DFT results

NaCl2 (C2/m, No. 12)
functional: HISS
remark: doubtful: it relaxed to a cell whose proportions differ from the given one's by over 8%
volume: 27.2 Å³/atom

Ga2Al2BP5 (R3m)
functional: r2SCAN-L
volume: 18.6 Å³/atom

Cs3AuI2 (I4/mmm)
functional: r2SCAN-L
volume: 55.3 Å³/atom

LiCdP (P63mc, No. 186)
functional: optPBE-vdW
volume: 19.6 Å³/atom

SnHg2ZnTe4 (R3m, No. 160)
functional: HSE06
volume: 36.2 Å³/atom

KAu2PSe4 (I222, No. 23), pressure: 1.5 GPa
functional: HSE06
volume: 27.1 Å³/atom

ordered Ga0.5Al0.5N (P4/mmm, No. 123), (100)-plane biaxial strain: +1%
functional: rMS-RPBEl
volume: 9.2 Å³/atom

LiO (C2/m, No. 12), pressure: 3 GPa
functional: r2SCAN
volume: 8.4 Å³/atom
experiment: LiO (P63/mmc) at ambient pressure: volume = 8.47 Å³/atom (diffraction)

Na3VO8 (I-42m, No. 121)
functional: LDA+U
volume: 10.7 Å³/atom

CaTi2Ir2 (I4/mmm, No. 139)
functional: r2SCAN+SOC
volume: 19.3 Å³/atom

ZnTe (F-43m), +2.4% uniaxial strain along [110]
functional: PBEsol
volume: 28.2 Å³/atom
experiment: unstrained ZnTe (F-43m): volume = 28.22 Å³/atom (diffraction)

Ta3Mo2Rh (P4/mmm, No. 123)
functional: PET-OMAD-S (machine-learned potential)
volume: 16.1 Å³/atom

zinc-blende MgSe (F-43m, No. 216)
functional: HSE06
volume: 26.3 Å³/atom

PtAu4 (I4/m, No. 87), (100)-plane biaxial strain: +1.5%
functional: r2SCAN
volume: 17.1 Å³/atom

BiAlO3 (Cm)
functional: SevenNet-0 (machine-learned potential)
volume: 12.4 Å³/atom

Ag2HgSiS3Se (Cm, No. 8)
functional: r2SCAN
volume: 23.1 Å³/atom